First-principles data

| Formula | Space group | Functional | Result | expt. |
|---|---|---|---|---|
| Co3K2Cs2O5 | P-1, #2 | r2SCAN | largest spin moment on one atom 2.530 μB | - |
| cubic perovskite barium stannate | - | LAK | Poisson's ratio (Hill average) 0.236; longitudinal speed of sound in a polycrystal 6.472 km/s; transverse speed of sound in a polycrystal 3.806 km/s; elastic Debye temperature 516.5 K | Poisson's ratio = 0.221 (polycrystal, 95% dense, ultrasonic pulse-echo), longitudinal speed of sound = 6373 m/s (ceramic, 95% dense, ultrasonic pulse-echo), transverse speed of sound = 3.82 km/s (polycrystal, 95% dense, 295 K, ultrasonic pulse-echo), Debye temperature = 522 K (ceramic, from elastic constants, 95% dense, ultrasonic pulse-echo) |